First-principles data

Within HISS, Ba2O2Te in C2/m, No. 12 (remark: without LO-TO splitting) is found to have a top zone-centre optical mode of 996 1/cm. InRhF6 in R-3, No. 148 was studied in PET-MAD-S 1.6+D3(BJ) (machine-learned potential) (remark: without LO-TO splitting), where its top zone-centre optical mode equals 591 1/cm. Ni2As2O7 in C2/m (at 15 GPa) was studied in PBEsol+SOC, where its largest single-site spin moment (m_max) equals 1.584 μB and its largest magnitude of the atomic orbital moment μ_L equals 0.154 μB. rutile-type iridium oxide (+1% [110] uniaxial strain) was studied in SCAN, where its density of states within about 0.2 eV of the Fermi energy equals 0.478 states/eV per atom. Cs3ZnF6 in P-1, No. 2 was studied in DFT (r2SCAN), where its density of states within about 0.2 eV of the Fermi energy equals 0.747 states/eV per atom. Within DFT (LDA), LuPO4 (lutetium phosphate) in P4/nbm, No. 125 is found to have a calculated band gap E_g of 4.24 eV. In experiments on LuPO4 (I41/amd), the optical gap is 8.6 eV (host exciton creation energy). Sn6Si3Ge in R3m, No. 160 was studied in GFN1-xTB (tight binding), where its volume equals 28.9 Å³ per atom. Sm2SbO2 in I4/mmm was studied in SevenNet-l3i5 (machine-learned potential) (remark: without LO-TO splitting), where its top zone-centre optical mode equals 490 1/cm.